Calculations on orthorhombic Lu2PdO4 (space group No. 64) with DFT-r2SCAN yield a computed least direct gap of 0.79 eV.

Calculations on cubic Sm3GaN (space group No. 221) with DFT-r2SCAN yield a formation energy of -1.03 eV/atom.

Calculations on K2Zn2O3 (space group P21/c) with r2SCAN+rVV10 yield a density of 4.18 g/cm³, an energy above competing phases of -1 meV/atom and a cohesive energy of 3.55 eV/atom.

Calculations on rhombohedral Li12Zn3Al3Sn2 (space group No. 160) with DFT-PBEsol yield a formation energy of -0.28 eV/atom.

Calculations on tetragonal NaMnFeAs2 (space group No. 119) with DFT-r2SCAN yield a largest atomic moment of 3.52 μB, a magnetisation of 0.00 T, a size of the spin polarisation at Fermi level of 48 % and a lead of parallel spins over the best other order of -250 meV per magnetic atom.

With r2SCAN+rVV10, we obtain for pyrite-type CdSe2 a formation energy of -0.47 eV/atom.

Calculations on monoclinic BiCd4O(BO3)3 (space group No. 8) with HSE06 with spin-orbit coupling yield a share of the conduction edge's spins on one axis in HSE06 of 95 %, a spin splitting at the conduction edge in HSE06 of 60 meV, a band gap with spin-orbit coupling in HSE06 of 3.31 eV, a spin splitting at the valence edge in HSE06 of 15 meV, a Rashba coefficient of the conduction edge in HSE06 of 0.68 eV Å and an overall share of the conduction edge's spins on one axis in HSE06 of 82 %.

With r2SCAN+rVV10, we obtain for rhombohedral SbF3 (antimony(III) fluoride) (space group No. 160) a formation energy of -2.50 eV/atom. Experimentally, SbF3 (orthorhombic, Ama2) has a formation enthalpy of -915.5 kJ/mol, or -2.372 eV/atom (298 K).

With r2SCAN+rVV10, we obtain for tetragonal PdHg2 (space group No. 139) a density of 14.77 g/cm³, an energy above competing phases of 70 meV/atom, a cohesive energy of 2.09 eV/atom and a states at Fermi level of 0.36 per eV per atom.

Calculations on rhombohedral CdSnI4 (space group No. 166) with optB86b-vdW yield a formation energy of -0.54 eV/atom.

Calculations on cubic LiNiGa2 (space group No. 225) with DFT-r2SCAN yield a density of 6.84 g/cm³, a cohesive energy of 3.36 eV/atom and a states at Fermi level of 0.23 per eV per atom.

Calculations on rhombohedral ZrBrCl (space group No. 160) with an independent-particle absorption spectrum (r2SCAN+rVV10, shifted to HSE06's gap) yield a limiting solar efficiency of a film 50 nm thick of 11.5 %, a birefringence at 589 nm of 3.088, a refractive index at 589 nm of 4.82 and a computed height of the onset of absorption above the band gap of 0.72 eV.

Calculations on monoclinic ordered Ta0.5Nb0.5SCl (space group No. 6) with vdW-DF-cx yield a volume of 20.1 Å³/atom.

With r2SCAN+rVV10, we obtain for tetragonal Nb3Te2 (space group No. 139) a net magnetic moment of 0.00 μB/atom.

Calculations on β-Mg2P2O7 (space group C2/m) with r2SCAN+rVV10 yield a volume of 10.6 Å³/atom. Measurements on it find a volume of 10.69 Å³/atom (diffraction).

With optB86b-vdW, we obtain for orthorhombic Sn(NH2)Br (space group No. 71) a net magnetic moment of 0.00 μB/atom.

With DFT-r2SCAN, we obtain for Cd(OH)F (space group Pmn21) a hydrostatic piezoelectric coefficient of 1.2 pC/N, a least principal strain coefficient in a field along the polar axis of -1.7 pC/N, a largest piezoelectric shear coefficient of 10.3 pC/N and a largest coupling of a shear thickness vibration of 3.2 %.

With DFT-r2SCAN, we obtain for orthorhombic YBO2Se (space group No. 36) a net magnetic moment of 0.00 μB/atom.

Calculations on tetragonal TlAg4Te3 (space group No. 123) with DFT-PBEsol yield a density of 8.33 g/cm³ and a states at Fermi level of 0.31 per eV per atom.

Calculations on trigonal BaHfWO6 (space group No. 149) with DFT-r2SCAN yield a density of 6.96 g/cm³ and a cohesive energy of 6.81 eV/atom.

Calculations on monoclinic LiTlHPO3 (space group No. 5) with HSE06 with spin-orbit coupling yield a band gap with spin-orbit coupling in HSE06 of 4.79 eV, a spin splitting at the valence edge in HSE06 of 1 meV, a spin splitting at the conduction edge in HSE06 of 269 meV, a valley splitting of the valence edge in HSE06 of 1 meV and an excess of the least direct gap over the band gap with spin-orbit coupling in HSE06 of 0.15 eV.

Calculations on FeAlO2(OH)2 (space group Pm) with r2SCAN+rVV10 yield a largest atomic moment of 3.83 μB, a magnetisation of 0.00 T and a lead of parallel spins over the best other order of -53 meV per magnetic atom.

Calculations on ZnNiF6 (space group P312) (temperature: 300) with r2SCAN+U yield a lattice thermal conductivity in its best direction at 300 K by the Boltzmann equation in r2SCAN of 8.80 W/(m K), a lattice thermal conductivity in its worst direction at 300 K by the Boltzmann equation in r2SCAN of 5.61 W/(m K), a ratio of the best direction's lattice thermal conductivity to the worst's at 300 K by the Boltzmann equation in r2SCAN of 1.57, a mean lattice thermal conductivity with one isotope of each element at 300 K by the Boltzmann equation in r2SCAN of 6.73 W/(m K), a mean width of the phonons, as a share of their frequency, in r2SCAN at 300 K of 2.1 % and a free path beyond which half of the heat is carried at 300 K by the Boltzmann equation in r2SCAN of 19.1 nm.

Calculations on monoclinic CaAc2HfS6 (space group No. 14) (gap: HSE06, wavelength: 589, thickness: 500) with r2SCAN with spin-orbit coupling, by independent particles and with the shift to HSE06's gap yield a spread of the onset of absorption between polarisations with spin-orbit coupling of 0.20 eV, an absorption coefficient at 589 nm with spin-orbit coupling of 0.00 per μm, a limiting solar efficiency of a film 500 nm thick with spin-orbit coupling of 2.6 %, an electronic permittivity by independent particles with spin-orbit coupling of 5.89 and a Abbe number with spin-orbit coupling of 12.9.

Calculations on orthorhombic CsCu2Cl3 (space group No. 63) with r2SCAN+rVV10 yield a volume of 24.5 Å³/atom. Experiment gives CsCu2Cl3 (Cmcm) a volume of 26.35 Å³/atom (diffraction).

Calculations on rhombohedral Na2AlO2 (space group No. 166) with r2SCAN+rVV10, for the best-conducting or the mean polarisation yield a photon energy at which transitions between bands give an ε2 of 1 for the best-conducting or the mean polarisation of 8.47 eV and an energy of the lowest plasmon for the best-conducting or the mean polarisation of 2.97 eV.

With DFT-r2SCAN, we obtain for rhombohedral CaPbTi2O6 (space group No. 146) a formation energy of -2.97 eV/atom.

With DFT-r2SCAN, we obtain for rhombohedral mercury titanate (space group No. 161) a largest coupling of a longitudinal thickness vibration of 27.3 %, a largest longitudinal piezoelectric strain coefficient of 61.7 pC/N, a largest longitudinal piezoelectric stress coefficient of 7.04 C/m², a largest transverse coefficient e31,f of a clamped film of 6.31 C/m², a largest longitudinal piezoelectric voltage coefficient of 57.1 mV m/N and a largest harvesting figure e31,f²/ε of 37.5 GPa.

With r2SCAN+rVV10, we obtain for hexagonal NaBeBO3 (space group No. 176) a lowest optical vibration at Γ of 107 cm⁻¹ and a highest vibration at Γ, with the longitudinal shift of 1450 cm⁻¹.

With r2SCAN+rVV10, we obtain for trigonal MoTc4 (space group No. 164) a net magnetic moment of 0.00 μB/atom.

With DFT-HSE06, we obtain for monoclinic BiBeHBO4(OH) (space group No. 9) a computed least direct gap of 5.40 eV.

Calculations on rhombohedral Ca3(BO3)2 (tricalcium diborate) (space group No. 167) with DFT-r2SCAN yield an electronic permittivity by r2SCAN of 3.03.